Calculations on TiMoC2 in P63/mmc with DFT-PBEsol yield a volume of 10.3 Å³ per atom.
Experiment gives O5PSb (C2/c) a volume of 12.35 Å³/atom (diffraction). Calculations on O5PSb in C2/c with r²SCAN+rVV10 yield a volume of 12.3 Å³ per atom.